compound & space group & system & observed & functional & result \\
\hline
BN & F-43m & +2% biaxial strain in the (111) plane, other dimensions held & - & RPBE & directionally averaged hole effective mass (harmonic mean) 0.526 m_e \\
YScInN3 & No. 107 & - & - & r²SCAN & lattice parameter a 3.333 Å; c-axis lattice parameter 14.06 Å; D_calc 6.179 g/cm3; average nearest-neighbor distance ⟨dNN⟩ 2.275 Å \\
cubic scandium(III) nitride & - & under 4 GPa pressure & ScN (Fm-3m) at ambient pressure: volume 10.94 Å³/atom (diffraction) & r²SCAN & cell volume per atom 11.2 Å3/atom \\
dicalcium germanide (Ca2Ge) & No. 225 & - & - & PET-OMAD-S (machine-learned potential) & shear modulus (VRH average) 18.17 GPa; Young's modulus E in the Hill approximation 45.95 GPa; stiffness matrix element C11 66.46 GPa; stiffness matrix element C12 15.57 GPa; stiffness matrix element C44 14.46 GPa; polycrystalline Poisson's ratio ν (Hill average) 0.265 \\